Crystal; Symmetry; System; lab value; Method; Remark; Result
fcc Ar; Fm-3m; at 1.5 GPa; Ar (solid, Fm-3m) at ambient pressure: electron mass 0.45 m_e (from Wannier series of CH3I impurity, impurity exciton spectra); vdW-DF3-opt1; -; effective mass of electrons 0.49 m_e
BaLaTe2F; P4/nmm; -; -; HSE; -; atomic volume 33.4 Å³/atom
MnFeZrGe2; I-4m2; under biaxial strain of +3% in the (110) plane, other dimensions fixed; -; GGA-PBEsol; doubtful; energy difference ΔE with respect to the unstrained lattice 28.38 meV per atom
In3Ga5P6As2; R3m; -; -; GGA-PBEsol; doubtful: the gap is so narrow that the bands may be inverted; effective mass of electrons 0.07 m_e
MoCu3Co2; P-6m2; -; -; LDA; doubtful: it includes the strain energy of another functional's geometry; formation energy 0.33 eV atom⁻¹
Ni4Ge; P-1; -; -; GGA-PBEsol; -; atomic volume 10.9 Å³/atom
CaCdPH; P6_3mc; -; -; GLLB-SC; -; effective mass of electrons 0.49 m_e
K2CaPbCl6; Fm-3m; -; -; r²SCAN; -; "harmonic average of the effective mass of holes over crystal directions 1.063 m_e; median energy of optical excitations 8.619 eV"
Sc4SSeTe4; Cm; -; -; LDA; -; harmonic average of the effective mass of holes over crystal directions 0.259 m_e
AuInSn; R3m; -; -; LDA; -; density of electronic states g(E) within roughly 0.2 eV on either side of the Fermi level 0.446 states/eV per atom
Zn2Gd; Fd-3m; -; -; GGA-PBEsol; -; "unit-cell parameter a 7.626 Å; density ρ 8.626 g/cm^3; average distance from each atom to its closest neighbor 2.851 Å; distance from zinc to the closest atom in its first coordination shell 2.696 Å; longest Zn–X distance (X = first-shell neighbor) 2.696 Å"
FeCo2Ga3; P4/mmm; +2% biaxial strain in the (001) plane; -; SevenNet-0 (machine-learned potential); -; "energy difference ΔE with respect to the unstrained lattice 4.696 meV per atom; average in-plane stress (tensile positive) 3.126 GPa"
CuMn2Se4; C2/m; -; -; r²SCAN+rVV10; -; "density of electronic states g(E) within roughly 0.2 eV on either side of the Fermi level 0.377 states/eV per atom; electron spin polarization in an energy window around EF 92.25 %; largest atomic spin magnetic moment 3.885 μB"
Li3PO4 (lithium phosphate); P-43m; -; Li3PO4 (Pmn21): refractive index 1.557 (at 589 nm, middle principal value, optical mineralogy); HSE; -; "strong-absorption edge at α = 10 × 10⁴ cm⁻¹ 8.852 eV; R(589 nm) 4.484 %; RI at 589 nm 1.537; absorption index k at 589 nm 0.000; RI at 193 nm 1.646; absorption index k at 193 nm 0.000"
K2CdGeSe3S; Cmc2_1; -; -; PET-OMat-S (machine-learned potential); -; "polycrystalline transverse sound velocity 1.619 km/s; Debye temperature (elastic) 176.3 K"
scheelite-type strontium tungstate; -; -; -; GGA-PBEsol; -; atomic volume 14.4 Å³/atom
Fe3Ni2; P4/mmm; -; -; MEAM (force field); -; atomic volume 11.6 Å³/atom
Ti2CrCN2; Fmm2; -; -; MS-B86bl; -; "density of electronic states g(E) within roughly 0.4 eV on either side of the Fermi level 0.267 states/eV per atom; largest atomic spin magnetic moment 2.385 μB"
TaCo2Al5; I4/mmm; at 6 GPa; -; PET-OMat-S (machine-learned potential); -; atomic volume 13.3 Å³/atom
NbMo; Imm2; -; -; GGA-PBEsol; -; density of electronic states g(E) within roughly 0.2 eV on either side of the Fermi level 0.607 states/eV per atom
Rh4Co5Ni; P-6m2; +3% uniaxial strain parallel to [11-20]; -; GGA-PBEsol; -; net spin moment 1.01 μB/atom
BaNb2O6 (barium metaniobate); Pmma; biaxial ε∥ = +1.2%, (001) plane; -; r²SCAN; -; "energy difference ΔE with respect to the unstrained lattice 3.598 meV per atom; average in-plane stress (tensile positive) 3.631 GPa"
U2OsC2; I4/mmm; -; -; r²SCAN; doubtful; electron spin polarization in an energy window around EF 58.37 %
Fe4Sb4Se3S; P1; at 10 GPa; -; GGA-PBEsol; doubtful; harmonic average of the effective mass of holes over crystal directions 0.744 m_e
PoAsBr; P3m1; -; -; vdW-DF-cx; without LO-TO splitting; maximum zone-center phonon frequency (no LO-TO splitting) 206 cm-1
FrCs3H4O4; P1; P1 atomic arrangement with 45% mixed pairs; -; r²SCAN; -; total energy minus that of the P1 configuration in which 50% of pairs are unlike -0.177 meV per atom
C6H8N2O3; C2/c; -; -; HSE06+D3(BJ); -; theoretical E_gap 4.53 eV
NpN (neptunium nitride); P6_3mc; -; -; GGA-PBEsol; doubtful; bulk elastic modulus 140 GPa
LiLu2OsO6; P2_1/c; -; -; SevenNet-0 (machine-learned potential); -; atomic volume 11.3 Å³/atom
Zr3Co2Sn3; P-62m; -; -; GGA-PBEsol; -; atomic volume 18.5 Å³/atom
Hf4VRuN4; Cm; -; -; MACE-MPA-0 (machine-learned potential); -; "Hill-averaged shear modulus GH 98.40 GPa; VRH Young's modulus 254.9 GPa; polycrystalline Poisson's ratio ν (Hill average) 0.295; polycrystalline P-wave velocity 5.306 km/s; polycrystalline transverse sound velocity 2.860 km/s; Debye temperature (elastic) 407.1 K"
RhIn2; Pnma; -; -; r²SCAN+D3(BJ)-ATM; -; "density of electronic states g(E) within roughly 0.4 eV on either side of the Fermi level 0.340 states/eV per atom; ΔE relative to Fm-3m -12.12 meV per atom"